DFT results

Formula & Symmetry & Case & Theory & Remark & Result & experiment \\
\hline
(011) ReP₃ surface & Pnma & - & r2SCAN & - & workfunction 5.13 eV & - \\
4H-GaSe & - & - & r2SCAN with independent particles and HSE06's gap, where absorption reaches 1 per μm & by direct transitions alone, 0.33 eV above the indirect gap & photon energy at which the absorption coefficient reaches 1 μm⁻¹ 2.03 eV & - \\
(001) ScSbS₃ surface & P2₁/m & - & r2SCAN+rVV10 & - & specific surface energy 0.14 J m-2 & - \\
MoMgPb₂O₆ & Pnma & - & r2SCAN+U & - & net spin moment 0.00 μB per atom & - \\
BeNiMg₂Ge₂ & P4̄m2 & spin-orbit: if heavy & r2SCAN & - & phonon-limited resistivity along the most conductive direction at 300 K 12.42 μΩ-cm; electrical resistivity anisotropy ratio (max/min) 2.09; phonon-limited resistivity at 77 K from the Ziman formula (r2SCAN, including any spin-orbit correction) 2.26 μΩ-cm; phonon-limited TCR at 300 K (r2SCAN, including any SOC correction) 0.376 % per K; electron transport relaxation time τ_tr at 300 K (Drude model, r2SCAN, incl. any SOC correction) 11.1 fs; plasma frequency (r2SCAN, with any SOC correction) 5.41 eV & - \\
Hf2Nb9Tc & Pmma & (100) surface & r2SCAN & - & specific surface energy 2.20 J m-2 & - \\
Ir₃RhO₈ & Cmmm & spin-orbit: if heavy & Ziman's formula (on r2SCAN's electron-phonon coupling, with PBEsol's spin-orbit correction) & - & phonon-limited TCR at 300 K (r2SCAN, including any SOC correction) 0.549 % per K & - \\
In₃LiSe₄ & Pm3̄m & - & r2SCAN & - & incompressibility 61 GPa & - \\
Tm₁₅H₄O₁₅F₁₁ & P3m1 & - & r2SCAN & - & slope of wavenumber versus pressure for the highest mode at the Brillouin zone centre 15.73 cm⁻¹ per GPa; mode Grüneisen parameter of the highest-frequency zone-center phonon 1.91; pressure derivative of the highest Raman-active phonon frequency 15.73 cm⁻¹ per GPa; min. mode Gruneisen parameter at Γ (wavenumbers over 50 cm⁻¹) 0.63; bulk modulus under hydrostatic pressure 151 GPa; frequency of the highest optical mode at q = 0 neglecting LO–TO splitting 1243 1/cm & - \\
Be₃CdTe₄ & I4̄2m & carriers: holes & a thermal average over PBEsol's bands (fitted to HSE06's, with spin-orbit coupling) & - & HSE06 hole conductivity mass m*_cond 0.396 m_e & - \\
(102) Ni₂LaP₂ surface & I4/mmm & nonmagnetic calculation & r2SCAN & - & specific surface energy 1.02 J m-2 & - \\
IrTh₆S₄ & Cmcm & - & r2SCAN & - & incompressibility 103 GPa & - \\
ordered ScTa₀.₂₅Nb₀.₇₅O₄ & Pmm2 & - & PBEsol & - & incompressibility 201 GPa & - \\
cubic Mg₂Ge & - & - & r2SCAN & - & r2SCAN phonon thermal conductivity in the a direction at 300 K from Boltzmann transport theory 10.12 W/(m K); b-axis lattice thermal conductivity at 300 K from the Boltzmann transport equation with r2SCAN 10.12 W/(m K); c-axis κ_lat at 300 K from first-principles Boltzmann transport (r²SCAN) 10.12 W/(m K); thermal-conductivity-weighted median phonon mean free path at 300 K from r2SCAN BTE calculations 14.6 nm; average LTC at 300 K excluding isotope scattering, from r2SCAN Boltzmann transport calculations 10.85 W/(m K); fractional four-phonon contribution to the inverse lifetime of heat-carrying phonons at 300 K from Boltzmann transport theory at the r2SCAN level 7.9 % & thermal conductivity 9.3 W/(m K) (300 K) \\
Al₃ZnGeN₅ & P1 & - & r2SCAN & - & crystal density 4.45 g/cm3; formation energy ΔE_cp relative to the most competing phases 21 meV/atom; energy of cohesion 5.10 eV per atom & - \\
(107) BeAu₂ surface & I4/mmm & - & LDA & - & workfunction 5.38 eV & - \\